{"compound": "Sr₄Se₃S", "space_group": "Pm3̄m", "method": "DFT-PBE", "bulk modulus [GPa]": 43}
{"compound": "GeSSe", "space_group": "P3m1", "system": "free-standing 2D crystal, 3 layers thick", "method": "PBEsol+D3", "remark": "doubtful", "work function [eV]": 5.55}
{"compound": "(010) NiPtGeSi surface", "space_group": "Pmc2₁", "system": "12.0 Å thick layer", "method": "DFT-PBEsol", "work function [eV]": 4.60}
{"compound": "(100) α-tungsten diphosphide surface", "system": "14.9 Å thick layer", "method": "DFT-PBE", "surface energy [J/m2]": 1.52}
{"compound": "In₃NiPd", "space_group": "P3m1", "method": "PET-OMat-S (machine-learned potential)", "volume [Å³/atom]": 19.5}
{"compound": "GaAl5N6", "space_group": "R3", "system": "C substituting for N (site 4 of 4), 4.17% C", "method": "DFT-r2SCAN", "net spin moment of the cell [μB]": 0.998, "largest spin moment on one atom [μB]": 0.317}
{"compound": "(110) AlCuCoV surface", "space_group": "P4mm", "system": "7.8 Å thick layer", "method": "SevenNet-l3i5 (machine-learned potential)", "surface energy [J/m2]": 1.85}
{"compound": "SnGeBi4Se8", "system": "sheet", "method": "DFT-PBEsol", "remark": "doubtful", "work function [eV]": 5.57}
{"compound": "(010) NbTaP₂ surface", "space_group": "Imm2", "system": "10.0 Å thick layer", "method": "DFT-PBE", "work function [eV]": 4.68}
{"compound": "(010) NbTaCN surface", "space_group": "Cm", "system": "7.5 Å thick layer", "method": "DFT-PBE", "density of states within about 0.2 eV of the Fermi level [states/eV per atom]": 0.688}
{"compound": "(100) HInO₂ surface", "space_group": "Pmn2₁", "system": "10.0 Å thick layer", "method": "PBE+D4", "electron affinity [eV]": 4.97}
{"compound": "NbZrN₂", "space_group": "P3̄m1", "method": "DFT-PBE", "density of states within about 0.4 eV of the Fermi level [states/eV per atom]": 0.316}
{"compound": "BeZrB", "space_group": "P-6m2", "system": "(11-20) surface, 6.8 Å film", "method": "PET-MAD-S 1.6 (machine-learned potential)", "surface energy [J/m2]": 2.92}
{"compound": "AlB2-type zirconium boride", "space_group": "P6/mmm", "system": "neutral point defect Vac_Zr, 24-atom simulation cell", "method": "DFT-PBE", "mean outward shift of the defect site's first shell of neighbours [Å]": -0.004, "largest shift of a host atom [Å]": 0.015}
{"compound": "GeSi₃", "space_group": "Pm", "system": "point defect P_Ge (site 1 of 3), on 1 of 6 sublattice sites", "method": "DFT-PBEsol", "calculated gap between filled and empty levels [eV]": 0.000}
{"compound": "antifluorite dimagnesium plumbide", "system": "point defect Cu_Mg, on 1 of 16 sublattice sites", "method": "BLYP", "remark": "doubtful: it includes the strain energy of another functional's geometry", "substitution energy [eV]": 1.03}
{"compound": "(001) SnGe surface", "space_group": "Pmma", "system": "d_slab = 12.5 Å, hydrogen termination", "method": "DFT-r2SCAN", "ionization energy [eV]": 4.73}
{"compound": "Bi₄Sb₂STe₈", "space_group": "P1̄", "system": "point defect Mg_Bi (next to 2 S and 4 Te), on 1 of 8 sublattice sites", "method": "MACE-MPA-0 (machine-learned potential)", "remark": "doubtful: it includes the strain energy of another functional's geometry", "substitution energy [eV]": -1.07}
{"compound": "tantalum(IV) selenide (TaSe₂)", "space_group": "P6₃/mmc", "system": "free-standing 2D crystal, 3 layers thick", "method": "optB88-vdW", "work function [eV]": 5.61, "lab value": "TaSe2 (P63/mmc): work function = 5.5 eV (film, 4 layers, in-situ ultraviolet photoemission)"}
{"compound": "CuAl3", "space_group": "C2/m", "system": "neutral Cu vacancy, 48-atom cell, Cu-rich", "method": "DFT-PBEsol", "formation energy [eV]": 0.93}
{"compound": "PAsO4", "space_group": "Pnma", "system": "Si substituting for P, 1 in 8", "method": "r2SCAN+D3(BJ)", "net spin moment of the cell [μB]": 1, "largest spin moment on one atom [μB]": 0.604}
{"compound": "(112̄0) α-germanium(II) telluride surface", "system": "22.9 Å thick layer", "method": "optB86b-vdW", "ionization energy [eV]": 4.76}
{"compound": "(001) CeTh₂O₆ surface", "space_group": "Immm", "system": "5.8 Å thick layer", "method": "SevenNet-l3i5 (machine-learned potential)", "surface energy [J/m2]": 1.26}
{"compound": "BaSrHfTiO6", "space_group": "F-43m", "system": "neutral Hf vacancy, 40-atom cell", "method": "DFT-PBE", "remark": "doubtful: the moment doesn't fit the electron count, so bands are partly filled on this k-mesh", "net spin moment of the cell [μB]": 3.333, "largest spin moment on one atom [μB]": 0.312}
{"compound": "ZrTi2N3", "space_group": "I4/mmm", "system": "neutral Ti vacancy, 30-atom cell, from the pure elements", "method": "DFT-PBE", "formation energy [eV]": 2.49}
{"compound": "InAlPAs", "space_group": "R3m", "method": "DFT-PBEsol", "lattice constant a [Å]": 4.090, "lattice constant c [Å]": 19.97, "density [g/cm³]": 4.266, "mean distance to the nearest neighbour [Å]": 2.431, "shortest distance between two atoms [Å]": 2.357}
{"compound": "tin(IV) oxide (SnO₂)", "space_group": "P3₂21", "system": "(0001) facet, 10.4 Å thick layer", "method": "DFT-HSE06", "calculated smallest direct gap [eV]": 3.390, "lab value": "bulk SnO2 (rutile, P42/mnm): band gap = 3.54 eV (298 K, direct)"}
{"compound": "CdAsSe₃", "space_group": "R3̄", "method": "PET-OMAD-S+D3(BJ) (machine-learned potential)", "formation energy [eV/atom]": -0.13}
{"compound": "HfTi2N3", "space_group": "I4/mmm", "system": "(110) surface, 8.7 Å film", "method": "DFT-PBEsol", "work function [eV]": 2.54}
{"compound": "NbTaLi₂O₆", "space_group": "R3", "system": "neutral point defect Vac_Nb, pure-element reservoirs, 40-atom supercell", "method": "DFT-PBEsol", "remark": "doubtful: it includes the strain energy of another functional's geometry", "formation energy [eV]": 17.68}
{"compound": "ZrBaGe₂", "space_group": "Pmn2₁", "method": "MACE-MPA-0 (machine-learned potential)", "remark": "without LO-TO splitting", "highest zone-center phonon frequency [cm-1]": 179}
{"compound": "MoW₂NbSe₈", "space_group": "Pmm2", "system": "neutral point defect Oᵢ, pure-element reservoirs, 24-atom supercell", "method": "PBE+D3(BJ)", "formation energy [eV]": -0.34}